PBEsol+D3 predicts that ordered In0.5Ga0.25Al0.25As (R3m) (-1.5% uniaxial strain along [0001]) (remark: doubtful: the gap is so narrow that the bands may be crossed or inverted) has a calculated direct band gap of 0.100 eV.

DFT (r2SCAN) gives matlockite-type BaFI (P4/nmm) (remark: doubtful) a c-axis length of 8.038 Å. Experiment gives it a = 4.66, c = 7.95 Å (E0_1 type).

PBEsol+D3 predicts that Ga3As2Sb (I-4m2) has an average volume per atom of 24.4 A^3/atom.

Stillinger-Weber (force field) gives ordered Zn0.5Hg0.5Se0.5Te0.5 (P3m1) an average volume per atom of 27.7 A^3/atom.

DFT (PBE) predicts that ordered Ga0.5Al0.5As0.5Sb0.5 (R3m) has a lowest zone-center optical phonon frequency (negative if imaginary) of 55.85 1/cm.

PET-OMat-S (machine-learned potential) predicts that cubic ZnIn2S4 (Fd-3m) has an average volume per atom of 22.1 A^3/atom. Measurements on ZnIn2S4 (Fd-3m) find a volume of 21.21 Å³/atom (diffraction).

rev-vdW-DF2 predicts that GeBiSbS4 (R3m) (-1% biaxial strain in the (0001) plane) has an out-of-plane strain normal to (0001) of 1.069 %.

PBE+D3(BJ) predicts that NbW3Se8 (Imm2) (+1.5% shear strain between [001] and [010]) (remark: doubtful) has a N(E) within ~0.4 eV of EF of 0.265 states/eV per atom.

DFT (PBEsol) gives Co2CuAl2 (R3m) an average volume per atom of 12.4 A^3/atom.

DFT (PBEsol) predicts that PbSi (I-4m2) has a N(E) within ~0.2 eV of EF of 0.492 states/eV per atom and a Fermi velocity averaged over the Fermi surface of 11.55 10⁵ m/s.

PET-OMAD-S (machine-learned potential) gives Ru4Cu3Al3 (C2/m) (+3% biaxial strain in the (001) plane) an average volume per atom of 13.0 A^3/atom.

DFT (PBEsol) predicts that ordered In0.5Ga0.5N (P3m1) (-1.5% uniaxial strain along [1-100]) has an a-axis lattice constant of 3.321 Å, a c-axis length of 5.516 Å, a density of 6.631 g/cm^3, a mean nearest-neighbor separation of 1.987 Å, a shortest In–X distance (X in the first shell) of 2.099 Å and a maximum first-shell bond length around indium of 2.169 Å.

MS2 predicts that a 2D sheet of SnO has a conduction band minimum below the vacuum level of 2.51 eV.

WC gives GdInN2 (R-3m) (+2% biaxial strain in the (0001) plane) a highest spin moment of any atom of 6.900 μB.

PET-MAD-S 1.6 (machine-learned potential) gives alpha-LiAlO2 (R-3m) an average volume per atom of 8.0 A^3/atom. In the lab, LiAlO2 (P41212) shows a volume of 10.52 Å³/atom (diffraction).

DFT (PBE) gives MgZn5O6 (Cm) (-1.6% biaxial strain in the (001) plane) an average volume per atom of 12.2 A^3/atom.

PET-OMat-S (machine-learned potential) predicts that Fe3CoMn3 (Cm) has an average volume per atom of 11.1 A^3/atom.

PBE+U gives CoTi3O7 (R-3) a magnetic moment per atom of 0.27 μB/atom.

DFT (PBEsol) predicts that ordered GeS0.2Se0.4Te0.4 (Cm) (-1.5% biaxial strain in the (001) plane) has a maximum first-shell bond length around germanium of 3.036 Å and an out-of-plane strain normal to (001) of 1.252 %.

DFT (PBE) gives YScCoNi (Pmc21) a ΔEf of -0.32 eV atom⁻¹.

GLLB-SC gives ordered Cd0.25Zn0.75Te (Cm) a harmonic average of the effective mass of holes over crystal directions of 0.215 m0.

DFT (PBE) predicts that WGe2 (I4/mmm) (+1% biaxial strain in the (100) plane, other dimensions held) has a calculated band-gap energy of 0.00 eV.

PET-MAD-S 1.6 (machine-learned potential) predicts that CoAlO3 (R-3) (at 3 GPa) has an average volume per atom of 8.4 A^3/atom.

DFT (PBE) gives α-quartz SiO2 (at 10 GPa) (remark: without LO-TO splitting) a highest phonon wavenumber at q = 0 (without LO–TO splitting) of 1117 1/cm. As measured, SiO2 (P3221) at ambient pressure has a highest zone-centre phonon of 1157 cm⁻¹ (1.5 K, infrared reflectivity fit).